First-principles data

crystal, symmetry, theory, incompressibility [GPa], experimental value
CuTlS, "P4/nmm, #129", r2SCAN+rVV10, 37, -
MoV2Sr3O9, "P4/mmm, #123", r2SCAN meta-GGA, 189, -
HfRbCsO3, "P2_1/m, #11", r2SCAN meta-GGA, 47, -
thallium antimony telluride, "R-3m, #166", r2SCAN meta-GGA, 33, -
CuNaKAsSe4, "I-4, #82", r2SCAN+rVV10, 31, -
Ta16B15, "Cmm2, #35", r2SCAN meta-GGA, 291, -
In4Rh3Ru, "Im-3m, #229", r2SCAN+rVV10, 183, -
Tc2Se3S, "P-1, #2", r2SCAN+rVV10, 51, -
Co5Te8, "P-3m1, #164", r2SCAN meta-GGA, 63, -
TaMg2Cu3O6, "P6_3/mcm, #193", r2SCAN+U, 131, -
TlSe-type thallium indium disulfide, -, r2SCAN+rVV10, 35, -
Bi2Sn2MgY2Li, "P-4m2, #115", r2SCAN+rVV10, 54, -
CuNa2AsSe2S2, "C2, #5", r2SCAN meta-GGA, 29, -
NiTiSb2, "P-3m1, #164", DFT (PBEsol), 115, -
PbHfLuC, "P6_3mc, #186", DFT (PBEsol), 113, -
cubic mercuric fluoride, -, r2SCAN meta-GGA, 105, "bulk modulus 94.4 GPa (powder, high-pressure X-ray diffraction)"